Simulation summary

Compound & Symmetry & Case & Method & Remark & Result & experiment \\
\hline
ordered Ga0.5Al1.5O3 & P-1, triclinic & - & a search for surface states (r2SCAN) & - & calculated part of the energy gap Eg taken up by surface states 0.23 eV; calculated extent of occupied surface states into the band gap 0.00 eV; calculated in-gap extent of unoccupied surface states below the bulk CBM 0.23 eV & - \\
NiZnAs & P-43m & (321) surface, no spin & r2SCAN & - & surface energy σ 1.04 J/m2 & - \\
V17S32 & P-3m1 & - & r2SCAN & the magnetic order is undecided & magnetization M 0.43 μB per atom & - \\
bismuth selenide (Bi16Se3) & R-3m, rhombohedral & - & r2SCAN+D4 & - & shear modulus G 14 GPa; elastic modulus (E) 37 GPa & - \\
orthorhombic yttrium tungstate & - & - & r2SCAN+U & - & ρ 4.26 g/cm^3; decomposition energy ΔEd (compound minus competing phases) 20 meV atom⁻¹ & density 4.4 g/cm³ \\
CTGS & P321, trigonal & - & r2SCAN & without LO-TO splitting & highest optical phonon frequency at Γ 998 cm-1 & - \\
Zr3TeO8 & P1 & - & r2SCAN & - & ρ 5.95 g/cm^3; decomposition energy ΔEd (compound minus competing phases) 51 meV atom⁻¹; cohesive energy 6.53 eV per atom & - \\
nickel indium tin sulfide (Ni3InSnS2) & C2/m, monoclinic & - & r2SCAN & - & formation energy -0.37 eV per atom & - \\
intermetallic NbNi6Al & P4/mmm, tetragonal & - & r2SCAN & - & ρ 8.54 g/cm^3; decomposition energy ΔEd (compound minus competing phases) -8 meV atom⁻¹; cohesive energy 5.12 eV per atom; electronic density of states at the Fermi level N(EF) 0.15 per eV per atom & - \\
K4CaI6 & R-3c & - & r2SCAN & - & ρ 3.35 g/cm^3; decomposition energy ΔEd (compound minus competing phases) 13 meV atom⁻¹; cohesive energy 2.92 eV per atom & - \\
rubidium potassium bismuth selenide (RbK2BiSe3) & P2_13, cubic & - & r2SCAN+rVV10 & - & ρ 4.27 g/cm^3; decomposition energy ΔEd (compound minus competing phases) -13 meV atom⁻¹; cohesive energy 3.04 eV per atom & - \\
zinc aluminum tin phosphide (ZnAl3SnP5) & P1, triclinic & - & HSE06 & - & calculated minimum vertical gap between the valence and conduction bands 2.61 eV; calculated band-gap energy (incl. SOC) 2.14 eV & - \\
LaReBeB3 & Cmmm & - & r2SCAN & - & ρ 8.45 g/cm^3; decomposition energy ΔEd (compound minus competing phases) 171 meV atom⁻¹; cohesive energy 5.98 eV per atom; electronic density of states at the Fermi level N(EF) 0.04 per eV per atom & - \\
CsS6Se2TaW3 & P6_3/mmc, hexagonal & - & r2SCAN+rVV10 & - & mean atomic volume 25.1 Å³ per atom & - \\
neodymium aluminate & R-3c, rhombohedral & (10-14)-oriented surface, slab: large & the study of adsorption in HSE06+D4 (starting from r2SCAN's structures) & - & E_ads of OH (HSE06+D4) 1.13 eV & - \\
Ba4O16TeW3 & P-4, tetragonal & - & r2SCAN & - & shear modulus G 26 GPa; elastic modulus (E) 69 GPa & - \\
HfSSe2 & P2_1/m, monoclinic & (001)-oriented surface & r2SCAN+rVV10 & - & ionization energy 5.77 eV & - \\
zinc germanate & R-3, rhombohedral & - & HSE06 & - & magnetization M 0.00 μB per atom & - \\
hexagonal GePd2 & P-62m, hexagonal & (11-21)-oriented surface, slab: large & the study of adsorption in BEEF-vdW (on RPBE's structures) & - & σ_BEEF-vdW(ΔE_ads(H)) 0.10 eV; σ_BEEF-vdW(ΔE_ads(S)) 0.19 eV; BEEF-vdW ensemble uncertainty in the adsorption energy difference between H and S 0.11 eV & - \\
zinc orthovanadate & P4_332, cubic & - & r2SCAN & - & formation energy -2.14 eV per atom & - \\
silver bismuth sulfide & Fd-3m, cubic & - & r2SCAN+rVV10 & - & mean atomic volume 21.9 Å³ per atom & AgBiS2 (P-3m1): volume 22.79 Å³/atom (diffraction) \\
intermetallic Y2PdAu3 & P4mm, tetragonal & - & LDA & - & mean atomic volume 19.2 Å³ per atom & - \\
RbK2Pt8 & P63/mmc & (10-12) surface & r2SCAN & - & work function φ 3.59 eV & - \\
lead gadolinium oxide (PbGd15O24) & P1, triclinic & - & r2SCAN & - & ρ 7.74 g/cm^3; decomposition energy ΔEd (compound minus competing phases) 15 meV atom⁻¹; cohesive energy 6.83 eV per atom & - \\
ordered CuGaTe1.5Se0.5 & C2, monoclinic & (11-1)-oriented surface, against: TiO2 & HSE06, as a correction to r2SCAN+rVV10 & - & ionization energy I from DFT-HSE06 5.25 eV; electron affinity χ calculated with HSE06 3.92 eV & - \\
zinc gallium aluminum oxide (ZnGaAlO4) & P4_122, tetragonal & - & r2SCAN & - & formation energy -2.45 eV per atom & - \\
KAsTe & R-3m & - & HSE06 & - & calculated minimum vertical gap between the valence and conduction bands 1.54 eV; calculated band-gap energy (incl. SOC) 1.47 eV & - \\
ordered InTa0.5Nb0.5O3 & Imm2, orthorhombic & - & r2SCAN & - & ρ 6.68 g/cm^3; decomposition energy ΔEd (compound minus competing phases) 59 meV atom⁻¹; cohesive energy 5.99 eV per atom & - \\
Na2MgO2 & Ibam & - & r2SCAN & - & magnetization M 0.00 μB per atom & - \\
lanthanum cobalt carbide (La3CoC4) & C2/m, monoclinic & (510)-oriented surface, no spin & r2SCAN+rVV10 & - & surface energy σ 1.18 J/m2 & - \\
wurtsalt N2ZnZr & - & - & a calculation of effective masses (r2SCAN on HSE06's structure, without spin-orbit coupling) & - & energy separation between the CBM and the opposite-spin conduction band edge 0.00 eV; CB to CB+1 separation ΔE at the CBM k-point 2.21 eV; closest approach in energy of the top valence band to the next lower band around the VBM 0.00 eV; mh* along the lightest direction 0.46 m_0; largest principal effective mass of holes 1.65 m_0; energy separation between the VBM and the opposite-spin valence band edge 0.00 eV & - \\
YCdAsSe & C2/m & (11-2) surface & r2SCAN+rVV10 & - & surface energy σ 0.71 J/m2 & - \\